DFT results

crystal & space group & experiment & functional & E_form [eV atom⁻¹] \\
\hline
orthorhombic cesium lead bromide & Cmcm & - & r2SCAN+rVV10 & -1.48 \\
orthorhombic CeTl & Pmmm & - & r2SCAN meta-GGA & -0.43 \\
cubic Cs₂I₆LiLu & Fm3̄m & - & r2SCAN+rVV10 & -1.64 \\
hexagonal Pt₉Sc₅Si₇ & P6̄ & - & r2SCAN meta-GGA & -1.19 \\
CaPtSi & P21/c & - & r2SCAN meta-GGA & -1.05 \\
cubic niobium-tin & - & NbSn0.3333 (alloy, Pm-3n): formation enthalpy = -21.59 kJ/mol (298 K, Knudsen effusion mass spectrometry at high temperature) & GGA-PBEsol & -0.21 \\
half-Heusler LiMgSb & F4̄3m & - & r2SCAN meta-GGA & -0.70 \\
RbCeTe2 & R-3m & - & r2SCAN meta-GGA & -1.70 \\
trigonal sodium hexafluorotitanate & P321 & - & r2SCAN+rVV10 & -3.49 \\
alpha-titanium nitride bromide & Pmmn & - & r2SCAN+D4 & -1.65 \\
orthorhombic Cu₂RbTaTe₄ & Ama2 & - & r2SCAN+rVV10 & -0.53 \\
Cr3RhN & Pm-3m & - & r2SCAN meta-GGA & -0.34 \\
trigonal potassium hexafluorogermanate & - & formation enthalpy = -2603 kJ/mol (298 K) & r2SCAN+rVV10 & -3.05 \\
rhombohedral CsO₂Tl & R3̄m & - & r2SCAN meta-GGA & -1.05 \\
tetragonal B₂CdIr₂ & I4/mmm & - & r2SCAN meta-GGA & -0.22 \\
RbInO2 & R-3m & - & HSE06 hybrid DFT & -1.51 \\
scheelite-type calcium molybdate & I4₁/a & formation enthalpy = -1546 kJ/mol, or -2.6705 eV/atom (powellite, tetragonal, 298 K) & r2SCAN meta-GGA & -2.75 \\
gamma-TiAl & P4/mmm & formation enthalpy = -72.7 kJ/mol, or -0.377 eV per atom & r2SCAN meta-GGA & -0.44 \\
orthorhombic AgRb₂S₄Ta & Fddd & - & r2SCAN+rVV10 & -1.21 \\
NiHg & R-3m & - & r2SCAN meta-GGA & 0.34 \\
hexagonal GaLa₃ & P6₃/mmc & - & GGA-PBE & -0.28 \\
NaCl-type GeTh & - & - & r2SCAN+rVV10 & -0.90 \\
hexagonal AlY₃ & P6₃/mmc & - & GGA-PBE & -0.20 \\
rhombohedral NaO₂Tl & R3̄m & - & r2SCAN meta-GGA & -1.21 \\